r²SCAN predicts that calcite-type VBO3 in R-3c has a V/N of 9.0 Å³/atom. When it is measured, the volume is 8.64 Å³/atom (diffraction). BEEF-vdW gives tetragonal Mo5Si3 in No. 140 a V/N of 14.4 Å³/atom. Experimentally, it has a volume of 14.17 Å³/atom (diffraction). PBEsol predicts that CuN3 in No. 88 has a V/N of 13.3 Å³/atom. AM05 predicts that andradite (Ca3Fe2Si3O12) has a V/N of 11.0 Å³/atom. In experiments on Ca3Fe2Si3O12 (Ia-3d), the volume is 10.97 Å³/atom (293 K, diffraction). optB86b-vdW predicts that wurtzite-derived BeSiN2 has a V/N of 8.4 Å³/atom. When it is measured, the volume is 8.36 Å³/atom (diffraction). AM05 gives HgF in No. 139 a V/N of 19.5 Å³/atom. Experiment gives it a volume of 18.25 Å³/atom (diffraction). r2SCAN0 gives alpha-NbO2 a V/N of 11.5 Å³/atom. Experimentally, it has a volume of 11.68 Å³/atom (diffraction). PBE0 gives Ca2CuO3 in No. 71 a V/N of 12.5 Å³/atom. In experiments on it, the volume is 12.56 Å³/atom (diffraction). HSEsol predicts that beta-RuP4 has a V/N of 15.1 Å³/atom. In experiments on RuP4 (P-1), the volume is 15.44 Å³/atom (diffraction). rVV10 gives CuCd(SeO3)2 in P21/c a V/N of 14.6 Å³/atom. Experimentally, it has a volume of 14.13 Å³/atom (293 K, diffraction). vdW-DF-cx predicts that BiPS4 in No. 73 has a V/N of 23.3 Å³/atom. Experiment gives it a volume of 24.13 Å³/atom (diffraction). HSE06+D3 predicts that defect chalcopyrite CdIn2Te4 has a V/N of 33.5 Å³/atom. In the lab, it shows a volume of 34.10 Å³/atom (diffraction).